First-principles data

When D022 VPt3 [I4/mmm, #139] is calculated with GGA-PBEsol, the heat of formation is -0.46 eV atom⁻¹. In experiments on it, the formation enthalpy is -110 kJ/mol (direct synthesis calorimetry at 1473 K). When Mg8As4BrCl3 [R-3m] is calculated with PBE+D3, the heat of formation is -1.04 eV atom⁻¹.